We ran MACE-MPA-0 (machine-learned potential) on tetragonal Ba2PbSn3O9 (barium lead tin oxide) [P4/mmm] and found that its volume is 14.4 Å³/atom.
We ran HSEsol on NaBiO2 [P63/mmc] (on the lattice of AgBiO2) and found that its calculated band gap is 1.02 eV.
We ran DFT-PBEsol on rhombohedral zinc metasilicate (ZnSiO3) [R32] and found that its lowest optical phonon at the zone centre (negative if imaginary) is 87.18 cm⁻¹, its mean electronic relative permittivity is 3.901, its long-wavelength refractive index (mean over directions) is 1.975 and its birefringence (extraordinary less ordinary index) is -0.052. Experiment gives ZnSiO3 (amorphous) a refractive index of 1.65 (at 589 nm).
We ran DFT-PBE on trigonal InGaPSb [P3m1] (+1.6% equibiaxial strain in (0001), other strain components zero) and found that its density of states within about 0.2 eV of the Fermi level is 0.161 states/eV per atom, its mean Fermi velocity is 3.334 10⁵ m/s, its energy relative to the unstrained cell is 4.463 meV/atom and its mean in-plane stress, positive in tension is 1.580 GPa.
We ran DFT-PBE on vacancy-ordered double perovskite rubidium hexachlorotellurate(IV) [Fm-3m] (-2.4% (001) biaxial strain) (remark: without LO-TO splitting) and found that its top optical phonon is 281 cm-1. As measured, unstrained Rb2TeCl6 (Fm-3m) has a highest zone-centre phonon of 300 cm⁻¹ (powder, Raman).
We ran DFT-r2SCAN on rhombohedral SnZrTe3 (tin zirconium telluride) [R3m] and found that its density of states within about 0.2 eV of the Fermi level is 0.170 states/eV per atom.
We ran PBE+D3(BJ) on CdHgO2 [P4/mmm] (+0.8% biaxial strain in the (001) plane) and found that its density of states within about 0.2 eV of the Fermi level is 0.163 states/eV per atom and its mean Fermi velocity is 3.655 10⁵ m/s.
When orthorhombic Fe-Pt-Ni compound Fe2PtNi [Pmmm] is calculated with DFT (LDA), the density of states within about 0.2 eV of the Fermi level is 0.734 states/eV per atom, the mean Fermi velocity is 3.588 10⁵ m/s, the spin polarisation near the Fermi level is -39.26 % and the largest spin moment on one atom is 2.645 μB.